Calculated properties

According to r2SCAN meta-GGA, YNbN2 (P63/mmc) has a mass density of 7.15 g cm⁻³, a formation energy with respect to competing phases of 2 meV/atom and a crystal binding energy relative to isolated atoms of 6.67 eV/atom. At the a Pourbaix diagram (r2SCAN, with tabulated energies of ions and oxides) level, tetragonal SrCu2O2 (#141) (pH: 7) shows a Pourbaix decomposition energy at pH 7 and 1.23 V of 0.60 eV/atom, a dissolved plus gaseous atom fraction on an O- and H-free basis (pH = 7, E = 1.23 V) of 33 % and a Pilling–Bedworth ratio for the O-containing solids formed at pH 7 and 1.23 V of 0.6. According to the study of a defect (r2SCAN, against HSE06's band edges), interstitial H in α-SrSiO3 (C2/c) has a defect formation energy for a midgap Fermi level, minimized over the allowed atomic chemical potentials of 1.12 eV. According to r2SCAN meta-GGA, CaPt3O6 (Cmmm) has a shear modulus of 73 GPa and a Young modulus of 195 GPa.